Computed values

According to r2SCAN meta-GGA, a neutral H interstitial defect in TiNi3-type ThPd<sub>3</sub> (supercell of 32 atoms) has a maximum host-atom displacement of 0.086 angstrom.
Experiment gives ZnTe (F-43m) a volume of 28.08 Å³/atom (diffraction). According to bond-order (force field), ZnTe has a volume per atom of 27.4 Å³ per atom.
At the DFT (PBE) level, ZrTi<sub>2</sub>N<sub>3</sub>(001) surface in #71 (film thickness 13.9 Å) shows an average DOS within approximately ±0.2 eV of the Fermi level of 0.397 states/eV per atom.
According to DFT (PBEsol), ZrS<sub>2</sub>(100) surface in #29 (film thickness 9.6 Å) has a surface formation energy of 1.08 J/m^2.
At the DFT-LDA level, a neutral Ga interstitial in GaAlN2 in P3m1 (48-atom cell, from the pure elements) (remark: doubtful: it includes the strain energy of another functional's geometry) shows an energy of formation of 7.63 eV.
As measured, undoped MgGeO3 (Pbca) has an optical gap of 5.68 eV (polycrystal, 295 K, diffuse reflectance). At the DFT (PBEsol) level, a neutral Mg vacancy in ilmenite-type MgGeO3 in R-3 (40-atom cell) shows a calculated maximum bandgap in the neighbourhood of the Fermi energy of 3.729 eV and a calculated gap between the highest occupied and lowest unoccupied levels of 0.020 eV.
According to PBE+D3, substitutional Bi in Se in #152 ((0001)-oriented, in-plane biaxial strain of +3%, 1 of 27 sites doped) has a calculated gap between the highest occupied and lowest unoccupied levels of 0.000 eV.
According to r2SCAN meta-GGA, an Al-for-Ge substitution in ordered Ge<sub>1.5</sub>Sn<sub>1.5</sub>N<sub>4</sub> in #174 (1/6 substitution) (remark: doubtful) has a net spin magnetic moment per cell of 0.000 μB and a highest spin moment of any atom of 0.000 μB.
According to DFT (PBEsol), KNaBi8O12I2 in Immm (remark: doubtful: the cell and its end members may not have kept one structure) has an enthalpy of mixing ΔH<sub>mix</sub> from the P6/mmm end members KBi<sub>4</sub>O<sub>6</sub>I and NaBi<sub>4</sub>O<sub>6</sub>I of 0.111 meV atom⁻¹.
According to MACE-MPA-0 (machine-learned potential), a neutral Se-site vacancy (next to 3 Ta) in TaWSe<sub>4</sub> in #187 (24-atom cell, chemical potentials of the pure elements) (remark: doubtful: it includes the strain energy of another functional's geometry) has an energy of formation of 2.33 eV.
At the PBE+D3(BJ) level, ordered Cd<sub>0.25</sub>Zn<sub>0.75</sub>S(11-20) surface in #156 (film thickness 5.9 Å) shows an ionisation energy of 6.01 eV.
Experimentally, Ag2SeO4 (Fddd) has a volume of 14.60 Å³/atom (diffraction). According to SevenNet-l3i5 (machine-learned potential), Ag<sub>2</sub>SeO<sub>4</sub> in #70 has a volume per atom of 15.6 Å³ per atom.
At the DFT (PBEsol) level, ordered W<sub>0.5</sub>Mo<sub>0.5</sub>(010) surface in #65 (film thickness 11.1 Å) shows an average DOS within approximately ±0.2 eV of the Fermi level of 0.785 states/eV per atom.
At the DFT-LDA level, B32 LiZn shows an average DOS within approximately ±0.2 eV of the Fermi level of 0.319 states/eV per atom and an average Fermi velocity of 9.821 10⁵ m/s.
At the r2SCAN meta-GGA level, the (001) surface of GeSiO4 in P-421m (5.6 Å film) (remark: doubtful: it includes the strain energy of another functional's geometry) shows a surface formation energy of 1.20 J/m^2.
At the DFT (PBEsol) level, PdNiSi<sub>2</sub> in #26 shows an E<sub>f</sub> of -0.60 eV/atom.